{"formula": "Ta2NbC3(001) surface", "sg": "I4/mmm", "case": "20.0 Å thin film", "xc": "DFT (PBEsol)", "electron work function [eV]": 3.84}
{"formula": "TaMnAl10", "sg": "P312", "case": "neutral Al vacancy (site 4 of 5), 36-atom cell", "xc": "DFT (PBEsol)", "average DOS within approximately ±0.4 eV of the Fermi level [states/eV per atom]": 0.367}
{"formula": "IrAl3", "sg": "Pm-3m", "xc": "DFT (PBEsol)", "lattice constant a [angstrom]": 3.846}
{"formula": "Sb2Se2Te", "case": "neutral Se vacancy in a sheet, 35-atom cell, from the pure elements", "xc": "DFT (PBEsol)", "energy of formation [eV]": 1.36}
{"formula": "In3GaTe4", "sg": "I-42m", "xc": "DFT (PBEsol)", "lattice constant a [angstrom]": 8.293, "lattice parameter c [angstrom]": 6.880, "crystallographic density D_x [g/cm3]": 6.489, "⟨d_NN⟩ [angstrom]": 2.880, "average bond length from In to its 4 closest atoms [angstrom]": 3.229}
{"formula": "PbSi3C3Sn", "case": "neutral silicon antisite on the carbon site (site 2 of 3) in a sheet, 32-site supercell", "xc": "PBE+D3", "remark": "doubtful", "electron work function [eV]": 3.99}
{"formula": "MgZn2O3", "sg": "Cmc21", "case": "nitrogen substitutional on oxygen (site 2 of 3), dopant: N, 4.17%", "xc": "DFT (PBE)", "theoretical width of the largest electronic gap close to E_F [eV]": 1.072, "theoretical electronic gap between occupied and empty levels [eV]": 0.227, "lab value": "MgZn2O3 (alloy, P63mc): band gap = 3.99 eV (film, optical transmission)"}
{"formula": "fluorite-type strontium chloride(110) surface", "sg": "Fm-3m", "case": "12.2 Å thin film", "xc": "HSE06@PBE", "electron affinity (EA) [eV]": 1.32}
{"formula": "Ge2N2O", "sg": "Cmc21", "xc": "DFT (PBEsol)", "volume per atom [Å³/atom]": 13.9, "lab value": "volume = 13.68 Å³/atom (diffraction)"}
{"formula": "Al5P2As3(11-20) surface", "sg": "R3m", "case": "4.0 Å thin film", "xc": "SevenNet-0 (machine-learned potential)", "surface energy [J m-2]": 0.52}
{"formula": "B27-titanium monoboride(001) surface", "case": "4.5 Å thin film", "xc": "DFT (PBE)", "remark": "doubtful: it includes the strain energy of another functional's geometry", "surface energy [J m-2]": 3.04}
{"formula": "FeCoB2(100) surface", "sg": "Pmn21", "case": "7.5 Å thin film", "xc": "DFT (PBE)", "⟨d_NN⟩ [angstrom]": 1.931, "separation of the film's two opposite outermost atomic planes [angstrom]": 5.891, "minimum atomic pair distance r_min [angstrom]": 1.781}
{"formula": "In2BrI", "sg": "Amm2", "case": "nanosheet, 1 monolayer", "xc": "HSE06@PBE", "remark": "doubtful", "VBM depth below vacuum [eV]": 5.02}
{"formula": "Mg2PBr(11-20) surface", "sg": "R3m", "case": "16.9 Å thin film", "xc": "HSE06@PBE", "theoretical E_g [eV]": 1.59}
{"formula": "Al2SbAs", "sg": "P-4m2", "xc": "DFT (PBEsol)", "theoretical width of the largest electronic gap close to E_F [eV]": 0.619, "theoretical electronic gap between occupied and empty levels [eV]": 0.619}
{"formula": "Cd2HgS3", "sg": "P3m1", "case": "neutral mercury antisite on the sulfur site (site 1 of 6), 36-atom simulation cell, with respect to the elemental phases", "xc": "PBE+D4", "remark": "doubtful: it includes the strain energy of another functional's geometry", "energy of formation [eV]": 1.98}
{"formula": "In3AlGaN2As3(010) surface", "sg": "Cm", "case": "3.9 Å thin film", "xc": "DFT (PBE)", "⟨d_NN⟩ [angstrom]": 2.127, "separation of the film's two opposite outermost atomic planes [angstrom]": 4.165, "minimum atomic pair distance r_min [angstrom]": 1.826}
{"formula": "CdI2-type tin diselenide", "case": "nanosheet, 5-layer slab", "xc": "HSE06 hybrid DFT", "VBM depth below vacuum [eV]": 6.34}
{"formula": "rock-salt chromium nitride", "xc": "DFT (PBEsol)", "remark": "not the ground state", "average DOS within approximately ±0.2 eV of the Fermi level [states/eV per atom]": 1.182, "⟨v_F⟩ [10⁵ m/s]": 2.459, "spin polarisation near the Fermi level [%]": 57.41, "maximum local spin moment [μ_B]": 1.801, "lab value": "ordered moment = 2.4 μB (for Cr, in the orthorhombic phase below the Néel point, by neutron diffraction)"}
{"formula": "baddeleyite-type hafnia(001) surface", "case": "7.9 Å thin film", "xc": "HSE06@PBE", "VBM depth below vacuum [eV]": 8.44}
{"formula": "InGa5Te6", "sg": "Cm", "case": "nanosheet, 1 monolayer", "xc": "SevenNet-0+D3(BJ) (machine-learned potential)", "energy of cleavage [J m-2]": 0.31}
{"formula": "Fe2Ni3", "sg": "Immm", "xc": "DFT (PBE)", "average DOS within approximately ±0.4 eV of the Fermi level [states/eV per atom]": 0.921, "spin polarisation near the Fermi level [%]": -53.75, "maximum local spin moment [μ_B]": 2.683}
{"formula": "FeNiB2(010) surface", "sg": "Pmn21", "case": "5.1 Å thin film", "xc": "SevenNet-l3i5 (machine-learned potential)", "surface energy [J m-2]": 2.12}
{"formula": "Pd2SiGe", "sg": "P21", "xc": "PW91", "remark": "doubtful: the average over energy may be far from the value at the Fermi level itself, and can even change the other way", "average DOS within approximately ±0.4 eV of the Fermi level [states/eV per atom]": 0.332}